DFT results

crystal  space group  case  experimental value  theory  remark  result
Sc₂AlN₃  Pmmm  -  -  PBEsol+SOC  -  mean electron mass 0.19 m_e
NiVP2  P63/mmc  -  -  PBEsol  -  lowest optical phonon at the zone centre (negative if imaginary) 132.0 cm⁻¹; resistivity from phonons at 300 K (in the basal plane) 30.57 μΩ cm; resistivity from phonons at 300 K (along c) 17.17 μΩ cm; electron-phonon coupling constant λ 0.393; electrons' mean free path at 300 K 5.809 nm
AgHg₂InSeS₃  Cm  -  -  PBEsol  -  calculated band gap 0.00 eV
TaVNi2Al2  P-4m2  -  -  HSEsol+SOC  doubtful: the gap is so narrow that the bands may be crossed or inverted  calculated smallest direct gap 0.085 eV
YNbO4  P2/c  +2.4% uniaxial strain along [100], other dimensions held  -  r2SCAN  -  energy relative to the unstrained cell 6.895 meV/atom; uniaxial stress, positive in tension 7.434 GPa
MnZn₃Se₄  P-42m  -  -  N12  doubtful: it includes the strain energy of another functional's geometry  energy of formation -0.50 eV/atom
Cd5SSe2Te2  R3m  -  -  HSE06  -  density of states within about 0.2 eV of the Fermi level 0.117 states/eV per atom
AgHg₂ScSe₃S  Cm  on the lattice of AgHg2GaSe3S  -  evGW@r²SCAN  -  calculated band gap 1.84 eV
InAl₃P₂Sb₂  Cmm2  -  -  PBE0  -  elastic Debye temperature 339.7 K
InAl2P3  I-4m2  +2% uniaxial strain along [001]  -  PBEsol  -  volume 22.1 Å³/atom
La₃As₂O  Immm  -  -  LAK  -  calculated band gap 0.00 eV
Ta₃In  Pm-3n  at 6 GPa  -  HSEsol+SOC  -  calculated band gap 0.00 eV
MnMoF₆  R-3  -  -  r²SCAN+rVV10  -  energy of formation -2.79 eV/atom
Cd₄SnGeO₈  C2/m  -  -  HSE06  without LO-TO splitting  top optical phonon 648 cm-1
Ba₂AuO₂Cl  R-3m  +2% biaxial strain in the (11-20) plane, other dimensions held  -  r2SCAN  -  static permittivity 9.3
β-Sn  I41/amd  -1% uniaxial strain along [001]  unstrained Sn (I41/amd): volume 27.05 Å³/atom (diffraction)  r²SCAN-L  -  volume 28.0 Å³/atom
Be₃ZnSe₄  P-43m  +0.5% biaxial strain in the (110) plane  -  PBEsol+D3  -  calculated band gap 2.75 eV
Y4Zr4Pb3Sb  I4mm  -  -  r2SCAN  -  volume 26.6 Å³/atom
MgAuZn₂  I-4m2  -  -  PBEsol  -  lowest optical phonon at the zone centre (negative if imaginary) 99.87 cm⁻¹; resistivity from phonons at 300 K (in the basal plane) 6.960 μΩ cm; resistivity from phonons at 300 K (along c) 11.00 μΩ cm; electron-phonon coupling constant λ 0.366; electrons' mean free path at 300 K 14.15 nm
CaAgN  P42/mmc  -  -  PBEsol  -  energy of formation -0.36 eV/atom
zinc-blende SiGe  F-43m  +1% biaxial strain in the (111) plane  -  PBEsol  -  energy relative to the unstrained cell 2.521 meV/atom; mean in-plane stress, positive in tension 1.869 GPa
ZrPtS2Se2  P3m1  -  -  MS2  doubtful: it includes the strain energy of another functional's geometry  energy of formation -0.94 eV/atom
InCl₂Br  C2/m  -  -  rVV10  -  highest zone-centre vibration of the computed cell 263.2 cm⁻¹
ScBrI₂  C2/m  at 3 GPa  -  LDA  without LO-TO splitting  top optical phonon 291 cm-1